First-principles data

Calculations on monoclinic YIn3N4 (yttrium indium nitride) [C2/m] with PBEsol yield a calculated minimum direct band gap of 0.592 eV. Calculations on GaAlAsSb [P3m1] with MS2 yield a calculated minimum direct band gap of 0.687 eV. Calculations on monoclinic ordered Ge0.5Si2.5N4 [Pm] (+1% (001) biaxial strain) with HSE06@PBE yield a calculated minimum direct band gap of 5.670 eV. With PBEsol, we obtain for Sc2GeSiO7 [Cm] (+0.8% biaxial strain in the (010) plane) a calculated minimum direct band gap of 4.466 eV. With HSE03, we obtain for cubic potassium niobate [Pm-3m] a calculated minimum direct band gap of 3.096 eV. Calculations on rhombohedral ordered PbSe0.5Te0.5 [R-3m] with LDA yield a calculated minimum direct band gap of 0.452 eV. When PbSe0.5Te0.5 (alloy, Fm-3m) is measured, the band gap is 0.3 eV (300 K, optical gap). With HSE06, we obtain for tetragonal KScZr2O6 (potassium scandium zirconium oxide) [P4/mmm] (in the unit cell of KScTi2O6) a calculated minimum direct band gap of 3.511 eV. Calculations on orthorhombic SrPbZr2O6 (strontium lead zirconium oxide) [Pmm2] with r2SCAN yield a calculated minimum direct band gap of 3.794 eV. Calculations on monoclinic CaMgH4 (calcium magnesium hydride) [P21/m] with HSE06@PBE yield a calculated minimum direct band gap of 4.266 eV. With GW (G₀W₀@PBE), we obtain for wurtzite copper(I) chloride [P63mc] a calculated minimum direct band gap of 1.651 eV. Measurements on CuCl (F-43m) find a band gap of 3.42 eV (single crystal, direct). Calculations on Janus SnSSe [P3m1] with PBE0@PBE yield a calculated minimum direct band gap of 2.581 eV. With HSE06@PBE, we obtain for Cd3SSeTe [Imm2] (+1% biaxial strain in the (001) plane) a calculated minimum direct band gap of 1.175 eV.